{"formula": "Ti2Nb3CrN6", "sg": "Cm", "xc": "HSE06", "calculated band gap [eV]": 0.0}
{"formula": "MnSe", "sg": "R-3m", "case": "external pressure of 6 GPa", "xc": "LAK", "calculated band gap [eV]": 1.5, "measured": "MnSe (NaCl type, Fm-3m) at ambient pressure: band gap = 2.5 eV"}
{"formula": "WRuCuAl", "sg": "Pmmm", "case": "external pressure of 2.5 GPa", "xc": "WC", "calculated band gap [eV]": 0.0}
{"formula": "Ge2Bi2Te5", "sg": "Cm", "case": "under biaxial strain of -2.4% in the (001) plane", "xc": "GW (G₀W₀@PBE)", "remark": "doubtful: the k-points may have missed a band edge, or a crossing of bands", "calculated band gap [eV]": 0.4}
{"formula": "Y2OTe2", "sg": "P-6m2", "case": "uniaxially strained by +2% along [0001], zero transverse strain", "xc": "r²SCAN", "calculated band gap [eV]": 0.8}
{"formula": "ordered W0.25Mo0.75S0.75Te1.25", "sg": "Cm", "xc": "r2SCAN+rVV10", "calculated band gap [eV]": 0.6}
{"formula": "AlB3N4", "sg": "Amm2", "xc": "r²SCAN", "calculated band gap [eV]": 3.0}
{"formula": "KLaAu4O8", "sg": "I-4", "case": "+2% biaxial strain in the (001) plane", "xc": "PBEsol", "calculated band gap [eV]": 1.6}
{"formula": "ordered PbZr0.5Ti0.5O3", "sg": "Fm-3m", "xc": "WC", "calculated band gap [eV]": 2.3}
{"formula": "CdSnO2", "sg": "P2_1/m", "case": "external pressure of 12 GPa", "xc": "LDA", "remark": "doubtful: the gap is so narrow that the bands may be crossed or inverted", "calculated band gap [eV]": 0.1}
{"formula": "Ba4HfSnTi2O12", "sg": "Amm2", "xc": "PBEsol", "calculated band gap [eV]": 2.4}
{"formula": "ordered GeS0.25Se0.75", "sg": "Pm", "case": "uniaxial strain ε = +1% along [010]", "xc": "PBE", "calculated band gap [eV]": 0.8, "measured": "GeS0.25Se0.75 (alloy, Pnma): band gap = 1.27 eV (nanostructure, diffuse reflectance)"}
{"formula": "NiCu2", "sg": "Fm-3m", "xc": "HSE03", "calculated band gap [eV]": 0.0}
{"formula": "SrTaNO2", "sg": "Pmc2_1", "xc": "HSE06+D3(BJ)", "calculated band gap [eV]": 2.2, "measured": "SrTaNO2 (alloy, I4/mcm): band gap = 2.16 eV (diffuse reflectance)"}
{"formula": "ordered Ta0.5Nb0.5N", "sg": "P-6m2", "xc": "revTPSS", "calculated band gap [eV]": 0.0}
{"formula": "VRuN", "sg": "I-4m2", "xc": "r²SCAN", "calculated band gap [eV]": 0.0}
{"formula": "KBiHf2O6", "sg": "Amm2", "case": "at 15 GPa", "xc": "PBE", "calculated band gap [eV]": 3.8}
{"formula": "In2Al2GaP5", "sg": "C2", "case": "on the lattice of In2Al2GaAs5", "xc": "PBEsol", "calculated band gap [eV]": 1.0}
{"formula": "HfMgZn4", "sg": "Pmma", "case": "under biaxial strain of +0.75% in the (001) plane", "xc": "PBE", "calculated band gap [eV]": 0.0}
{"formula": "Al2SSe2", "sg": "P3m1", "case": "at 3 GPa", "xc": "PBE+D3", "calculated band gap [eV]": 0.3}
{"formula": "Bi6Te5Se", "sg": "P3m1", "case": "uniaxial strain ε = +1% along [1-100]", "xc": "HSE06@PBE", "remark": "doubtful: the k-points may have missed a band edge, or a crossing of bands", "calculated band gap [eV]": 0.2}
{"formula": "Ga5AlAs6", "sg": "Cm", "case": "under biaxial strain of -1.5% in the (001) plane", "xc": "HSE06@PBE", "calculated band gap [eV]": 1.2}
{"formula": "NbCr2Si6", "sg": "C222", "case": "biaxially strained by +2% in the (001) plane, cell otherwise fixed", "xc": "LDA", "calculated band gap [eV]": 0.0}
{"formula": "ordered In0.5Al0.5P0.25As0.75", "sg": "R3m", "xc": "r²SCAN", "calculated band gap [eV]": 0.0}
{"formula": "PbCd2S3", "sg": "Cc", "case": "uniaxial strain ε = -1.2% along [010]", "xc": "HSE06@PBE", "calculated band gap [eV]": 2.6}
{"formula": "LiAu2SbI6", "sg": "P4/m", "xc": "HSE06", "remark": "doubtful: the step to a band edge, which was taken from another method's bands, may not hold here", "calculated band gap [eV]": 1.1}
{"formula": "TaCo", "sg": "P-6m2", "xc": "WC", "calculated band gap [eV]": 0.0}
{"formula": "ordered Ba0.5Sr0.5ZrO3", "sg": "P4/mmm", "case": "uniaxial strain ε = -0.8% along [100]", "xc": "PBE", "calculated band gap [eV]": 3.2}
{"formula": "Li2InFeO4", "sg": "I-4m2", "xc": "LDA", "calculated band gap [eV]": 0.0}
{"formula": "ordered InSe0.75S0.25", "sg": "P3m1", "case": "under biaxial strain of -2% in the (0001) plane", "xc": "LDA", "calculated band gap [eV]": 0.6}
{"formula": "ordered Si0.5Ge0.5", "sg": "Ama2", "case": "shear strain of +1.5% between the [001] and [010] directions", "xc": "GW (G₀W₀@PBE)", "calculated band gap [eV]": 0.8, "measured": "Si0.5Ge0.5 (alloy, amorphous): optical gap = 1.43 eV (film, hydrogenated a-Si,Ge:H, about 50 at.% Ge, magnetron sputtered, Tauc plot)"}
{"formula": "ordered Sn0.25Si0.25Ge0.5", "sg": "P-4m2", "case": "uniaxially strained by -3% along [100], zero transverse strain", "xc": "PBE+D3(BJ)", "calculated band gap [eV]": 0.0}